Computed values

## Sn2Ge5Te7 (R-3m), -1% uniaxial strain along [0001]
r²SCAN results
lattice constant a: 4.312 Å
lattice constant c: 73.22 Å
density: 6.311 g/cm³
mean distance to the nearest neighbour: 3.019 Å
shortest distance from Ge to its first shell of neighbours: 2.996 Å
longest distance from Ge to its first shell of neighbours: 3.004 Å

## CdLi2GeSe2Te2 (Fmm2)
SG4 results
remark: doubtful
mean electron mass: 0.24 electron masses

## PAt3 (R-3), +0.75% isotropic strain within the (0001) plane
HSE06+D3(BJ) results
calculated smallest direct gap: 2.196 eV
hole mass (harmonic mean over directions): 0.935 m_e

## SnCr6Si (P-3)
GGA-PBEsol results
energy of formation: -0.08 eV per atom

## Pt2VTaSe8 (P-1)
r2SCAN+rVV10 results
net moment: 0.17 μB per atom

## MgAl2GeO6 (P-3m1), -2.4% biaxial strain in the (0001) plane
G0W0+BSE results
refractive index at 589 nm with excitons: 1.682

## wurtzite CdS (P63mc), +0.5% uniaxial strain along [1-100]
GGA-PBEsol results
volume: 24.9 Å³ per atom
experiment: unstrained CdS (P63mc): volume 25.12 Å³/atom (diffraction)

## Bi2HgSn2 (I4/mmm)
r²SCAN results
density of states within about 0.2 eV of the Fermi level: 0.321 states/eV per atom

## ZnPbSTe (I-4m2)
SevenNet-l3i5 (machine-learned potential) results
remark: without LO-TO splitting
top optical phonon: 250 cm⁻¹

## WCu8 (I4/mmm), on the lattice of WNi8
GGA-PBEsol results
elastic constant C33: 321.1 GPa
elastic constant C44: 139.2 GPa
Poisson's ratio (Hill average): 0.382
longitudinal speed of sound in a polycrystal: 5.664 km/s
transverse speed of sound in a polycrystal: 2.473 km/s
elastic Debye temperature: 375.5 K

## MnTlF6 (R-3)
GGA-PBEsol results
energy of formation: -2.10 eV per atom

## C12H8AgN5Te3 (C2)
HSE06+D3(BJ) results
calculated smallest direct gap: 1.185 eV
hole mass (harmonic mean over directions): 0.658 m_e

## GaB5P6 (P3m1), -1.5% isotropic strain within the (10-10) plane
SevenNet-l3i5 (machine-learned potential) results
energy relative to the unstrained cell: 4.958 meV/atom
mean in-plane stress, positive in tension: -4.231 GPa

## Zn3STe2 (C222), P2 ordered phase
HSE06 results
lattice constant a: 4.102 Å
lattice constant b: 7.266 Å
lattice constant c: 9.366 Å
density: 5.755 g/cm³
mean distance to the nearest neighbour: 2.556 Å

## selenium hexafluoride (SeF6) (Im-3m), P = 6 GPa
LDA results
elastic constant C11: 201.7 GPa
elastic constant C12: 17.43 GPa
elastic constant C44: -10.61 GPa

## barium digermanide (BaGe2) (I4/mmm)
HSE06 results
density of states within about 0.2 eV of the Fermi level: 0.270 states/eV per atom
mean Fermi velocity: 11.32 10⁵ m/s

## L10 GaMn (P4/mmm)
PET-OMat-S (machine-learned potential) results
remark: not the ground state; doubtful: it relaxed to a cell whose proportions differ from the given one's by over 8%
volume: 13.5 Å³ per atom

## Mg3PtPd8 (R-3m)
AM05 results
density of states within about 0.4 eV of the Fermi level: 0.649 states/eV per atom

## PbGeAs2 (Fdd2)
HSE06 results
remark: doubtful: it includes the strain energy of another functional's geometry
energy of formation: 0.05 eV per atom

## Cd3STe2 (P3m1)
Stillinger-Weber (force field) results
bulk modulus: 48 GPa

## MgLa2SiO6 (R-3)
r²SCAN results
mean electron mass: 0.86 electron masses

## Ti3Si2O (C2/m)
HSE06 results
density of states within about 0.4 eV of the Fermi level: 0.395 states/eV per atom

## Ti4NiGaN2 (P-6m2)
LAK results
remark: doubtful: it includes the strain energy of another functional's geometry
energy of formation: -1.09 eV per atom

## PtFe2Mn (I-4m2)
GGA-PBEsol results
remark: not the ground state
energy of formation: -0.02 eV per atom